Simulation summary

PBE predicts that Al6P2NAs3 in P31m, #157 has a volume per atom of 19.8 A^3/atom.

PBEsol gives Nb2W5 in C2/m, #12 (under uniaxial strain of +2% in the [100] direction) a volume per atom of 16.2 A^3/atom.

rigid-ion Morse (force field) predicts that MgZn2O3 in Cmc21 (Cmc21 order with 44% unlike pairs) has a volume per atom of 11.8 A^3/atom.

PBE predicts that Cd4Ca4As3PCl4 in P-6m2, #187 (+1% (0001) biaxial strain) has a volume per atom of 29.4 A^3/atom.

PET-MAD-S 1.6+D3(BJ) (machine-learned potential) gives BiAlO3 in R-3, #148 (under an applied pressure of 4.5 GPa) a volume per atom of 12.9 A^3/atom.

PET-OMat-S (machine-learned potential) gives Ni3Cu3Al2 in R3m, #160 (under an applied pressure of 3 GPa) a volume per atom of 11.6 A^3/atom.

LDA predicts that ordered GaAs0.25Sb0.75 in Cm, #8 (under an applied pressure of 1 GPa) has a volume per atom of 26.3 A^3/atom.

rSCAN gives rock-salt BaS in Fm-3m a volume per atom of 33.0 A^3/atom. Experiment gives it a volume of 32.58 Å³/atom (diffraction).